Calculated properties

We ran r2SCAN on indium monoxide [Pnnm] and found that its density is 6.20 g/cm³, its energy above competing phases is 133 meV/atom and its cohesive energy is 4.03 eV/atom.

We ran r²SCAN+rVV10 on Cu2HfTe3 [C2/m] (temperature: 300) and found that its lattice thermal conductivity along c at 300 K by the Boltzmann equation in r2SCAN is 1.99 W/(m K).

We ran r2SCAN on YSeS [P21/c] and found that its calculated band gap is 1.17 eV.

We ran r2SCAN on ScRhSe [F-43m] and found that its density is 6.81 g/cm³, its energy above competing phases is 215 meV/atom, its cohesive energy is 5.16 eV/atom and its states at Fermi level is 0.01 per eV per atom.

When ZrTi3O8 [P2] is calculated with HSE06, the formation energy is -3.27 eV/atom.

As measured, IrTe2 (P-3m1) has a work function of 5.3 eV (single crystal, (001) face, 298 K, photoemission secondary-electron edge). When the (0001) 1T-iridium ditelluride surface is calculated with r²SCAN+rVV10, the work function is 5.15 eV.

We ran r2SCAN on Mg3Ti3O2N4 [P-3m1] and found that its contrast of the reflectance between polarisations at 633 nm is 34 points, its mean ε2 of the transitions between bands from 800 to 2500 nm is 13.5, its mean absorption of a small sphere in water from 700 to 1350 nm is 20.8 μm² per μm³ and its mean absorption of a small sphere in water from 400 to 700 nm is 14.3 μm² per μm³.

When inverse trirutile V2WO6 is calculated with HSE06, the calculated least direct gap is 2.17 eV and the calculated band gap with spin-orbit coupling is 2.11 eV.

When Sc7O2N5 [C2/m] is calculated with r2SCAN, the volume is 11.2 Å³/atom.

When SnGeTe2 [R3m] (temperature: 300) is calculated with Boltzmann equation in r²SCAN, the mean lattice thermal conductivity at 300 K by the Boltzmann equation in r2SCAN is 1.55 W/(m K), the lattice thermal conductivity in its worst direction at 300 K by the Boltzmann equation in r2SCAN is 0.97 W/(m K), the ratio of the best direction's lattice thermal conductivity to the worst's at 300 K by the Boltzmann equation in r2SCAN is 1.88, the mean width of the phonons, as a share of their frequency, at 300 K by the Boltzmann equation in r2SCAN is 3.01 % and the share of the lattice thermal conductivity that is tunnelling between modes at 300 K by the Boltzmann equation in r2SCAN is 8.29 %.

We ran the Bethe-Salpeter equation for an X-ray absorption spectrum (on r²SCAN's bands) on tetrafluorophosphorane [Pbcm] and found that its cross-section at the first peak of the P K edge by the Bethe-Salpeter equation is 0.57 Mb.

We ran a photodiode's simulation (drift-diffusion, with HSE06's gap and AMSET on r²SCAN's bands) on MgBeS2 [I-42d] (wavelength: 248, thickness: 2000, diameter: 50, bias: 3, gap: HSE06, bands: semilocal) and found that its photodiode bandwidth is 2.62 GHz, its quantum efficiency at 248 nm is 3 %, its bandwidth-efficiency product is 0.07 GHz and its saturation current density is 367.1 A/cm².

When IrAl4 [C2/m] is calculated with r²SCAN, from the Fermi surface, the mean plasma frequency is 4.44 eV.

When Y3SbTe2 [Immm] is calculated with r²SCAN+rVV10, the volume is 29.2 Å³/atom.

We ran r²SCAN+rVV10 on gamma-manganese sulfide [P6_3mc] and found that its lowest optical vibration at Γ is 60 cm⁻¹.

When CuZn2Au3Si2Te8 [P-4] (temperature: 600, bands: hse06, carriers: holes, doping: 19) is calculated with AMSET without the carriers' screening of phonons (r²SCAN's bands fitted to HSE06's, with spin-orbit coupling), the Seebeck coefficient with 10¹⁹ holes per cm³ at 600 K by AMSET is 355 μV/K, the peak power factor with holes at 600 K by AMSET is 19.3 μW/(cm K²), the peak power factor with holes at 600 K by AMSET along the best axis is 19.9 μW/(cm K²), the ratio of the best axis's peak power factor with holes at 600 K by AMSET to the worst axis's at that doping is 1.1 and the peak figure of merit with holes at 600 K for an assumed lattice is 0.77.

We ran r2SCAN on CdO2 [Pbca] and found that its calculated band gap is 1.72 eV.

We ran Boltzmann equation in r²SCAN on MgAlSiAs3 [C2221] (temperature: 300) and found that its mean lattice thermal conductivity in r2SCAN at 300 K is 27.3 W/(m K), its lattice thermal conductivity in its worst direction at 300 K by the Boltzmann equation in r2SCAN is 23.45 W/(m K), its ratio of the best direction's lattice thermal conductivity to the worst's at 300 K by the Boltzmann equation in r2SCAN is 1.30, its mean width of the phonons, as a share of their frequency, at 300 K by the Boltzmann equation in r2SCAN is 0.44 % and its share of the lattice thermal conductivity that is tunnelling between modes at 300 K by the Boltzmann equation in r2SCAN is 0.37 %.

We ran r2SCAN on the (20-21) RbSnBi surface [P6_3mc] (remark: perhaps lowered by a distortion) and found that its surface energy is 0.38 J/m2.

When KFePtO4 [Pmc21] is calculated with r²SCAN+U, the formation energy is -1.32 eV/atom.

When LuScAl2O6 [Pmn2_1] is calculated with MPB, on r²SCAN with the gap of HSE06, the shortest wavelength at which a waveguide's dispersion is anomalous is 518 nm.

We ran r2SCAN on the (10-13) surface of Zr4BeB7 [P-6m2] and found that its surface energy is 3.10 J/m2.

When the (110) ErHg surface [Pm-3m] is calculated with r2SCAN, the surface energy is 1.06 J/m2.

We ran r2SCAN on marcasite-type RuAs2 [Pnnm] and found that its bulk modulus is 163 GPa.